compound & symmetry & system & experimental value & method & theoretical E_gap [eV] \\
\hline
half-Heusler lithium zinc arsenide & F-43m & +1% [110] uniaxial strain & unstrained LiZnAs (F-43m): band gap 1.51 eV & r2SCAN & 1.2 \\
SrCu4In & F-43m & in the CaCu4In lattice & - & HSE06 & 0.0 \\
SrPt2Cd3 & P6/mmm & - & - & HSE06 & 0.0 \\
Sr6STeSe4 & C2/m & - & - & HSE06 & 2.9 \\
wurtzite GaN & P63mc & +3% biaxial strain in the (11-20) plane & unstrained GaN (2H, P63mc): band gap 3.39 eV (direct) & DD-r2SCANH & 3.1 \\
RbNaCdTe2 & I-4m2 & - & - & BLYP & 1.1 \\
HfTi2GeO8 & Immm & - & - & HSE06 & 3.4 \\
Ta2SiGe & P2/m & - & - & r2SCAN+SOC & 0.0 \\
Ir4NiSi2 & R-3m & - & - & HSE06 & 0.0 \\
Cu2CdSiS2Te2 & Fmm2 & - & - & HSE06 & 1.2 \\
Ca2Mg4Te3S3 & C2/m & - & - & PBEsol & 1.4 \\
Zr2Fe2Al & Immm & - & - & HSE06 & 0.0 \\
double perovskite strontium aluminum tantalate & - & - & - & TASK & 4.7 \\
ScInN2 & Pmn2_1 & - & - & HSE06 & 2.5 \\
hafnium(IV) sulfide (HfS2) & P2_1/c & - & HfS2 (1T, CdI2-type, P-3m1): band gap 1.99 eV (300 K, optical absorption) & r2SCAN+D3(BJ)-ATM & 1.2 \\
CaCdAg4S4 & C2/m & - & - & HSE06 & 0.9 \\